First-principles data

## Ba3Mg2Cu2As4 (P-3m1), on the lattice of Ba3Mg2Cu2Sb4
r2SCAN meta-GGA results
bulk modulus B0: 23 GPa

## LiLa2CuO2S2 (P-4m2)
DFT (PBEsol) results
elastic constant C13: 56.34 GPa
elastic constant C33: 106.9 GPa
elastic constant C44: 42.12 GPa
isotropic Poisson ratio (VRH): 0.267
longitudinal wave speed cL in a polycrystal: 5.099 km s⁻¹
aggregate shear-wave velocity VS: 2.877 km s⁻¹

## Y2Ni3TlGe4 (P-4m2)
r2SCAN+rVV10 results
ΔHf: -0.53 eV atom⁻¹

## Ba2Au3Sn4As (P-4m2)
DFT (PBEsol) results
cell volume per atom: 25.9 Å3/atom

## InBP2 (P3m1), (0001) plane strained biaxially by +1.5%, remaining dimensions unchanged
DFT (PBEsol) results
near-Fermi-level density of states (DOS, window half-width ≈ 0.2 eV): 0.157 states/eV per atom
E_strained − E_unstrained: 4.277 meV atom⁻¹
mean in-plane normal stress in the tension-positive convention: 2.593 GPa

## Hg4AgAl3 (P4/mmm)
AM05 results
ΔHf: -0.23 eV atom⁻¹

## ZnPbO3 (R32), R32 ordering, 57% unlike pairs
HSE06 hybrid DFT results
ΔHf: -1.03 eV atom⁻¹

## Cr4FeAl5 (P4/mmm)
r2SCAN meta-GGA results
net magnetization: 1.33 Bohr magnetons per atom

## BaSrH2Br4 (P1), P1 order with 50% unlike pairs
rMS-RPBEl results
theoretical band gap: 5.39 eV

## Zr5Ga2C3 (R-3m)
PET-MAD-S 1.6 (machine-learned potential) results
bulk modulus B0: 134 GPa

## NaCuSe (Cmme), -2% biaxial strain in the (001) plane
AM05 results
E_strained − E_unstrained: 1.306 meV atom⁻¹
mean in-plane normal stress in the tension-positive convention: -0.353 GPa

## Ba2PbMoO6 (C2/m)
r2SCAN meta-GGA results
remark: doubtful
directionally averaged hole effective mass (harmonic mean): 0.389 m_e

## Mg3As2 (C2/m)
SOGGA11 results
cell volume per atom: 22.3 Å3/atom
experiment: Mg3As2 (Pn-3m): volume 22.70 Å³/atom (diffraction)

## Fe9Al8In4 (P1), +2.25% biaxial strain in the (100) plane
r2SCAN meta-GGA results
remark: doubtful
cell volume per atom: 15.3 Å3/atom

## Ru2CoNiAl4 (P4/mmm), P4/mmm ordering, 100% unlike pairs
r2SCAN meta-GGA results
lattice constant a: 4.123 Å
cell parameter along the c axis: 5.827 Å
theoretical density: 7.170 g cm⁻³
mean nearest-neighbor separation: 2.515 Å

## Ti3Ir (Fm-3m)
DFT (PBEsol) results
remark: not the ground state
near-Fermi-level density of states (DOS, window half-width ≈ 0.2 eV): 1.487 states/eV per atom
mean Fermi velocity ⟨vF⟩: 3.164 10⁵ m/s
spin polarization near the Fermi level: -4.16 %
shear modulus (VRH average): 66.85 GPa
modulus of elasticity (Hill average): 178.4 GPa
highest spin moment of any atom: 0.304 μB

## TaZn3 (I4/mmm)
DFT (PBEsol) results
bulk modulus B0: 140 GPa

## Sc4Te3Se (Cmmm)
DFT (PBEsol) results
near-Fermi-level density of states (DOS, window half-width ≈ 0.2 eV): 0.607 states/eV per atom

## ordered PSe1.5S0.5 (Cm)
r2SCAN+D3(BJ) results
directionally averaged hole effective mass (harmonic mean): 0.257 m_e

## C2H6Cl5TaTe (Cmc21), under an applied pressure of 3 GPa
r2SCAN+D3(BJ) results
directionally averaged hole effective mass (harmonic mean): 1.328 m_e

## Co5Ni3 (Cmmm)
PBEsol+SOC results
net magnetization: 1.27 Bohr magnetons per atom

## La4AgS7 (C2/m), +1.2% biaxial strain in the (010) plane
r2SCAN meta-GGA results
remark: doubtful: a missing or small moment may come from starting with too little spin, or none
near-Fermi-level density of states (DOS, window half-width ≈ 0.4 eV): 0.058 states/eV per atom

## Au3Pd (I4/mmm)
HSE06 hybrid DFT results
elastic constant C13: 144.5 GPa
elastic constant C33: 177.3 GPa
elastic constant C44: 52.80 GPa
isotropic Poisson ratio (VRH): 0.405
longitudinal wave speed cL in a polycrystal: 3.362 km s⁻¹
aggregate shear-wave velocity VS: 1.345 km s⁻¹

## LaRuMnSi2 (I-4m2)
HSE12s results
net magnetization: 0.57 Bohr magnetons per atom